First-principles data

Calculations on Pb2TiSnO6 in Fm-3m (+1% uniaxial strain along [110]) with MACE-MPA-0 (machine-learned potential) yield a cell volume per atom of 13 Å³ per atom. With GGA-PBEsol, we obtain for Li2TaVO6 in R3 (remark: doubtful) an effective mass of electrons of 2.02 mₑ. With r²SCAN, we obtain for Hf4ZrCN4 in Imm2 (-2.4% biaxial strain in the (001) plane, other dimensions held) a D(E) averaged from about 0.2 eV below to about 0.2 eV above EF of 0.261 states/eV per atom, an elastic strain energy of 30.89 meV/atom and a mean in-plane stress (negative in compression) of -18.14 GPa. With GGA-PBE, we obtain for MnRhCd2 in Fm-3m (at 1.5 GPa) a cell volume per atom of 17 Å³ per atom. Calculations on SrMgS2 in R-3m (+1% uniaxial strain along [11-20]) with PET-MAD-S 1.6 (machine-learned potential) (remark: without LO-TO splitting) yield a highest Γ-point phonon frequency of 285 cm-1. With vdW-DF-C09, we obtain for HfF2I2 in Cmmm a hole effective mass mh* harmonically averaged over directions of 0.720 mₑ. With MS2, we obtain for Ga2NP in P3m1 (on the lattice of Al2NP) a calculated E_gap of 0.0 eV. With LDA, we obtain for TaNbV3Mn in R3m a D(E) averaged from about 0.2 eV below to about 0.2 eV above EF of 0.513 states/eV per atom. Calculations on B-V2O5 in C2/c with r²SCAN yield a mean bond length between the V site and its 6 nearest neighbours of 1.907 Å. With r²SCAN, we obtain for rock-salt GaP in Fm-3m a D(E) averaged from about 0.2 eV below to about 0.2 eV above EF of 0.525 states/eV per atom and an average electron speed at the Fermi level of 8.048 10⁵ m/s. With GGA-PBEsol, we obtain for TiVSi2 in Immm a formation enthalpy of -0.5 eV/atom. Measurements on InN (P63mc) at ambient pressure find a density of 6.88 g/cm³. Calculations on B1 indium nitride (at 10 GPa) with GGA-PBEsol yield a unit-cell edge length a of 4.577 Å, a density of 8.927 g cm⁻³, an average nearest-neighbor distance ⟨dNN⟩ of 2.288 Å and a mean bond length between the In site and its 6 nearest neighbours of 2.288 Å. With GGA-PBEsol, we obtain for KNaFeF4 in I4mm (-1% uniaxial strain along [001]) an average lateral strain of 0.297 %. Calculations on MoSnO4 in Pmn2_1 with rSCAN yield a D(E) averaged from about 0.4 eV below to about 0.4 eV above EF of 0.122 states/eV per atom, a spin polarization near EF of 98.19 % and a maximum atom-resolved spin moment of 1.804 μB. When TiO2 (I41/amd) is measured, the highest zone-centre phonon is 639 cm⁻¹ (anatase, powder, Raman). Calculations on anatase TiO2 in I41/amd with GGA-PBEsol (remark: without LO-TO splitting) yield a highest Γ-point phonon frequency of 620 cm-1. With GGA-PBE, we obtain for Ba2PbSn3O9 in P4/mmm (+3% uniaxial strain along [100]) (remark: doubtful) a hole effective mass mh* harmonically averaged over directions of 1.163 mₑ. Calculations on cesium oxide in R-3m with GGA-PBE yield an effective mass of electrons of 0.39 mₑ. Calculations on half-Heusler ScNiBi (-2.4% biaxial strain in the (001) plane, other dimensions held) with SevenNet-0 (machine-learned potential) yield an elastic strain energy of 15.70 meV/atom and a mean in-plane stress (negative in compression) of -5.564 GPa. Calculations on TaNbW2 in C2/m (C2/m order with 67% unlike pairs) with r²SCAN yield a D(E) averaged from about 0.4 eV below to about 0.4 eV above EF of 0.655 states/eV per atom. With GFN1-xTB (tight binding), we obtain for TaWMo2Se8 in Pmm2 (+0.75% biaxial strain in the (010) plane) a cell volume per atom of 19 Å³ per atom. With GGA-PBEsol, we obtain for strontium disilicide in P4_132 a lowest optical phonon frequency at Γ (imaginary shown as negative) of 62.38 cm-1. Experiment gives unstrained Bi0.5Na0.5TiO3 (rhombohedral perovskite, R3c) a band gap of 3.3 eV. With GLLB-SC, we obtain for sodium bismuth titanate in R3 (+1.6% uniaxial strain along [0001], other dimensions held) a calculated minimum direct band gap of 4.756 eV. Calculations on Mo3VSe4Te4 in Cm (+1% uniaxial strain along [100], other dimensions held) with r2SCAN+rVV10 yield an average nearest-neighbor distance ⟨dNN⟩ of 2.583 Å, a shortest center-to-vertex distance in the Se coordination polyhedron of 2.494 Å and a d_max from Se to its first coordination shell of 2.544 Å. With MS2, we obtain for TiTaVSi6 in P2 (+2% biaxial strain in the (100) plane) a D(E) averaged from about 0.2 eV below to about 0.2 eV above EF of 0.305 states/eV per atom. Calculations on a 2D sheet of germanium monosulfide with PBE+SOC (remark: doubtful: it relaxed to a cell whose proportions differ from the given one's by over 8%) yield an electron affinity of 3.4 eV. With GGA-PBEsol, we obtain for ThGa in Pnma (-1.5% uniaxial strain along [001]) a D(E) averaged from about 0.4 eV below to about 0.4 eV above EF of 0.886 states/eV per atom, an elastic strain energy of 2.177 meV/atom and a uniaxial tensile stress (negative in compression) of -1.866 GPa. Calculations on CsKFe4As4 in Cmmm (-2.25% uniaxial strain along [100]) with GGA-PBE yield a D(E) averaged from about 0.2 eV below to about 0.2 eV above EF of 0.781 states/eV per atom, a spin polarization near EF of -61.70 %, a maximum atom-resolved spin moment of 0.979 μB, an elastic strain energy of 2.736 meV/atom and a uniaxial tensile stress (negative in compression) of -1.800 GPa. Calculations on a 2D sheet of CdPb5O6 (+1% uniaxial strain in its plane, at right angles to a shortest lattice vector) with GGA-PBEsol (remark: doubtful) yield an ionization potential of 4.6 eV. With r²SCAN, we obtain for In3Ga2AlSb6 in Cm (remark: doubtful: the gap is so narrow that the bands may be crossed or inverted) a calculated E_gap of 0.1 eV. With GGA-PBEsol, we obtain for Co3PbN in Pm-3m a net magnetization of 0.6 μB/atom. Calculations on SnCdZn2O4 in Pm with GGA-PBEsol yield an effective mass of electrons of 0.65 mₑ. With GGA-PBE, we obtain for Sn2GeSi in Pmm2 (remark: doubtful) a D(E) averaged from about 0.2 eV below to about 0.2 eV above EF of 0.078 states/eV per atom.